Calculated properties

formula	space group	system	experimental value	functional	mean atomic volume [Å3/atom]
Al4NPAs2	Cm	+1.5% biaxial strain in the (001) plane	-	MACE-MPA-0 (machine-learned potential)	19.1
HfVCrN$_{3}$	I4mm, #107	-	-	MACE-MPA-0 (machine-learned potential)	10.1
InGa2As3	P63mc	-	-	GFN1-xTB (tight binding)	24.5
CuPt-ordered Ga$_{2}$PAs	R3m, #160	-	-	DFT (PBE)	22.3
cubic perovskite NbBaO$_{3}$	Pm-3m, #221	-	volume 13.18 Å³/atom (diffraction)	MACE-MPA-0 (machine-learned potential)	14.3
H2PbAlO2F3	P-1	-1.2% biaxial strain in the (001) plane	unstrained H2PbAlO2F3 (P-1): volume 11.03 Å³/atom (diffraction)	DFT (PBE)	11.4
TiO$_{2}$-II	-	(010)-plane biaxial strain: +1%	unstrained TiO2 (P42/mnm): volume 10.41 Å³/atom (diffraction)	PET-MAD-S 1.6+D3(BJ) (machine-learned potential)	10.2
GeTiO$_{4}$	P-42$_{1}$m, #113	(001)-plane biaxial strain: -1.6%	-	rigid-ion Morse (force field)	9.7